With rSCAN, we obtain for Bi substituting for Sn (Bi_{Sn}) in SnGeSiN4 in Cm (on 1 of 4 sublattice sites) a calculated largest eigenvalue gap in the neighborhood of the Fermi level of 0.561 eV and a calculated E_gap (HOMO-LUMO) of 0.000 eV.

With HSE06, we obtain for SiGe in Cm a calculated largest eigenvalue gap in the neighborhood of the Fermi level of 1.105 eV and a calculated E_gap (HOMO-LUMO) of 1.105 eV. Experimentally, Si0.5Ge0.5 (alloy, amorphous) has an optical gap of 1.45 eV (film, hydrogenated a-Si,Ge:H, about 50 at.% Ge, glow discharge, Tauc plot).

With r2SCAN+D3(BJ), we obtain for P substituting for Te (P_{Te}) (next to 1 Mg and 3 Zn) in magnesium zinc telluride MgZn2Te3 in P3m1 (dopant: P, 16.7%) a calculated largest eigenvalue gap in the neighborhood of the Fermi level of 1.514 eV and a calculated E_gap (HOMO-LUMO) of 0.000 eV.

Calculations on GeBi2Sb2Te7 in P-3m1 with rev-vdW-DF2 yield a calculated largest eigenvalue gap in the neighborhood of the Fermi level of 0.242 eV and a calculated E_gap (HOMO-LUMO) of 0.242 eV.

Calculations on Pb substituting for Ga (site 1 of 2) in Ga2AlAs3 in P3m1 (1 in 8) with revTPSS yield a calculated largest eigenvalue gap in the neighborhood of the Fermi level of 0.282 eV and a calculated E_gap (HOMO-LUMO) of 0.000 eV.

With HSE06@PBE, we obtain for a neutral Se interstitial (Se_{i}) in Be4TeSe3 in P-43m (32 atoms per supercell) a calculated largest eigenvalue gap in the neighborhood of the Fermi level of 2.789 eV and a calculated E_gap (HOMO-LUMO) of 2.789 eV.

With PW91, we obtain for the indium gallium aluminum oxide InGaAl2O6 in R3 a calculated largest eigenvalue gap in the neighborhood of the Fermi level of 2.989 eV and a calculated E_gap (HOMO-LUMO) of 2.989 eV.

Calculations on a neutral As antisite on the P site (As_{P}) (next to 3 Al and 1 In) in InAl2P2As in P3m1 (24 atoms per supercell) with PBE yield a calculated largest eigenvalue gap in the neighborhood of the Fermi level of 0.715 eV and a calculated E_gap (HOMO-LUMO) of 0.715 eV.

Calculations on vanadium substituting for Mo in WMoS2Se2 in P-6m2 (on 1 of 4 sublattice sites) with GFN1-xTB (tight binding) yield a calculated largest eigenvalue gap in the neighborhood of the Fermi level of 0.694 eV and a calculated E_gap (HOMO-LUMO) of 0.000 eV. When WMoS2Se2 (alloy, P63/mmc) is measured, the optical gap is 1.74 eV (nanostructure, UV-Vis absorbance).

Calculations on Pb3SSeTe in P3m1 with PBEsol yield a calculated largest eigenvalue gap in the neighborhood of the Fermi level of 0.445 eV and a calculated E_gap (HOMO-LUMO) of 0.445 eV.

With PBE, we obtain for Zn substituting for Ga in wurtzite GaP in P63mc (25% Zn) a calculated largest eigenvalue gap in the neighborhood of the Fermi level of 0.997 eV and a calculated E_gap (HOMO-LUMO) of 0.000 eV. Measurements on GaP (wurtzite, P63mc) find a band gap of 2.13 eV (nanostructure, 4 K).

Calculations on I substituting for Se (I_{Se}) in Pb3S2Se in I4/mmm (on 1 of 5 sublattice sites) with r2SCAN yield a calculated largest eigenvalue gap in the neighborhood of the Fermi level of 0.760 eV and a calculated E_gap (HOMO-LUMO) of 0.000 eV.

With HSE06@PBE, we obtain for a neutral O vacancy in BeO in P42/mnm (32-atom cell) a calculated largest eigenvalue gap in the neighborhood of the Fermi level of 5.660 eV and a calculated E_gap (HOMO-LUMO) of 5.660 eV. When undoped BeO (wurtzite, P63mc) is measured, the band gap is 10.5 eV (approximate value).

Calculations on a neutral missing As atom (v_{As}) (site 1 of 4) in Al5PAs4 in R3m (40 atoms per supercell) with PBEsol (remark: doubtful: the moment doesn't fit the electron count, so bands are partly filled on this k-mesh) yield a calculated largest eigenvalue gap in the neighborhood of the Fermi level of 0.220 eV and a calculated E_gap (HOMO-LUMO) of 0.000 eV.

Calculations on rutile (TiO2) with PBE yield a calculated largest eigenvalue gap in the neighborhood of the Fermi level of 1.859 eV and a calculated E_gap (HOMO-LUMO) of 1.859 eV. Measurements on it find a band gap of 3.05 eV (rutile, 298 K).

Calculations on Cs3P2Cl9 in P-3m1 with r2SCAN+D4 yield a calculated largest eigenvalue gap in the neighborhood of the Fermi level of 2.337 eV and a calculated E_gap (HOMO-LUMO) of 2.337 eV.

Calculations on Sb substituting for As (Sb_{As}) (site 2 of 3) in GaAl5P3As3 in P1 (on 1 of 6 sublattice sites) with rSCAN yield a calculated largest eigenvalue gap in the neighborhood of the Fermi level of 1.409 eV and a calculated E_gap (HOMO-LUMO) of 1.409 eV.

Calculations on a neutral missing Mg atom (v_{Mg}) in a sheet of magnesium tin bromide Mg2SnBr6 (27 atoms per supercell) with PBE0@PBE yield a calculated largest eigenvalue gap in the neighborhood of the Fermi level of 2.230 eV and a calculated E_gap (HOMO-LUMO) of 2.175 eV.

Calculations on anatase-type ZrO2 with HSE06 yield a calculated largest eigenvalue gap in the neighborhood of the Fermi level of 5.549 eV and a calculated E_gap (HOMO-LUMO) of 5.549 eV. Experiment gives ZrO2 (phase not stated) a band gap of 5.8 eV.

Calculations on a neutral missing K atom (v_{K}) (site 2 of 2) in potassium tantalum niobium oxide K3TaNb2O9 in Amm2 (30 atoms per supercell) with PBEsol yield a calculated largest eigenvalue gap in the neighborhood of the Fermi level of 1.988 eV and a calculated E_gap (HOMO-LUMO) of 0.000 eV.

Calculations on wolframite-type ScTaO4 in P2/c with HSE06 yield a calculated largest eigenvalue gap in the neighborhood of the Fermi level of 5.834 eV and a calculated E_gap (HOMO-LUMO) of 5.834 eV.

Calculations on Mo substituting for Nb in YNbO4 in P2/c (1 in 4) with PBEsol yield a calculated largest eigenvalue gap in the neighborhood of the Fermi level of 2.443 eV and a calculated E_gap (HOMO-LUMO) of 0.134 eV. When undoped YNbO4 (C2/c) is measured, the optical gap is 4.4 eV (luminescence excitation spectrum).

Calculations on N substituting for O (N_{O}) (3-fold site) in M'-type YTaO4 (dopant: N, 6.25%) with PBE0 (remark: doubtful) yield a calculated largest eigenvalue gap in the neighborhood of the Fermi level of 3.101 eV. Experimentally, undoped YTaO4 (P2/c) has a band gap of 5.1 eV (powder, absorption edge and luminescence excitation).

Calculations on rock-salt ZnO in Fm-3m with HSE06 yield a calculated largest eigenvalue gap in the neighborhood of the Fermi level of 2.665 eV and a calculated E_gap (HOMO-LUMO) of 2.665 eV. In the lab, ZnO (phase not stated) shows a band gap of 3.2 eV (probably optical gap).

Calculations on Cd2SSe in Pm with HSE03 yield a calculated largest eigenvalue gap in the neighborhood of the Fermi level of 1.474 eV and a calculated E_gap (HOMO-LUMO) of 1.474 eV.

Calculations on the cadmium zinc telluride CdZn2Te3 in P3m1 with HSE06@PBE yield a calculated largest eigenvalue gap in the neighborhood of the Fermi level of 1.596 eV and a calculated E_gap (HOMO-LUMO) of 1.596 eV.

Calculations on Zr substituting for In (Zr_{In}) in corundum-type In2O3 (on 1 of 12 sublattice sites) with PBEsol yield a calculated largest eigenvalue gap in the neighborhood of the Fermi level of 1.171 eV and a calculated E_gap (HOMO-LUMO) of 0.000 eV. Measurements on undoped In2O3 (corundum (α), R-3c) find an optical gap of 3.7 eV.

Calculations on alpha-cristobalite SiO2 in P41212 with PBE0@PBE yield a calculated largest eigenvalue gap in the neighborhood of the Fermi level of 8.170 eV and a calculated E_gap (HOMO-LUMO) of 8.170 eV. Measurements on SiO2 (quartz, P3121) find a band gap of 9.3 eV (single crystal, 298 K, indirect).

Calculations on the scandium silver oxide ScAgO2 in P6_3/mmc with AM05 yield a calculated largest eigenvalue gap in the neighborhood of the Fermi level of 2.152 eV and a calculated E_gap (HOMO-LUMO) of 2.152 eV. As measured, ScAgO2 (R-3m) has an optical gap of 3.8 eV (powder, diffuse reflectance).

With rev-vdW-DF2, we obtain for neutral Li in an interstitial position (Li_{i}) in β-Si3N4 in P6_3/m (28 atoms per supercell) a calculated largest eigenvalue gap in the neighborhood of the Fermi level of 4.346 eV and a calculated E_gap (HOMO-LUMO) of 0.000 eV. Experimentally, undoped Si3N4 (γ, spinel, Fd-3m) has a band gap of 5.05 eV.

Calculations on LiGaSiO4 in C2/m with HSE06@PBE yield a calculated largest eigenvalue gap in the neighborhood of the Fermi level of 5.446 eV and a calculated E_gap (HOMO-LUMO) of 5.446 eV.

Calculations on a neutral Se vacancy (site 3 of 3) in WMoSSe3 in Pmn21 (24-atom cell) with r2SCAN+rVV10 yield a calculated largest eigenvalue gap in the neighborhood of the Fermi level of 0.339 eV and a calculated E_gap (HOMO-LUMO) of 0.339 eV.